Benchmark for NbRh (P4/mmm)

Superconducting temperature: measured: 3.76 K (L1_0) | calculated: isotropic Eliashberg theory in PBEsol 5.3 K; anisotropic Eliashberg theory in PBEsol 5.8 K
Volume: measured: 15.38 Å³/atom (diffraction) | calculated: PBE 15.87 Å³/atom; PBEsol 15.32 Å³/atom; LDA 15.01 Å³/atom; r2SCAN 15.63 Å³/atom; CHGNet 0.3.0 (machine-learned potential) 16.12 Å³/atom; TM 15.54 Å³/atom; AM05 15.25 Å³/atom; HSE06 15.39 Å³/atom; WC 15.43 Å³/atom; rSCAN 15.65 Å³/atom; optB88-vdW 15.83 Å³/atom; SevenNet-l3i5 (machine-learned potential) 16.07 Å³/atom; r2SCAN+D3(BJ) 15.41 Å³/atom; SCAN+rVV10 15.38 Å³/atom
Band gap: measured: 0 eV (L1_0, a metal, no gap) | calculated: WC 0.00 eV; r2SCAN 0.00 eV; r2SCAN+rVV10 0.00 eV; BEEF-vdW 0.00 eV; SCAN 0.00 eV; LDA 0.00 eV; optB88-vdW 0.00 eV; HSE06 0.00 eV; revPBE 0.00 eV; HSE12s+SOC 0.00 eV; PBEsol 0.00 eV; r2SCAN+D3(BJ) 0.00 eV; PBE 0.00 eV; MS2 0.00 eV
Lattice constant c: measured: 3.809 Å (diffraction) | calculated: PBE 3.869 Å; r2SCAN 3.845 Å; PBEsol 3.825 Å
Lattice constant a: measured: 2.842 Å (diffraction) | calculated: r2SCAN 2.852 Å; PBE 2.863 Å; PBEsol 2.831 Å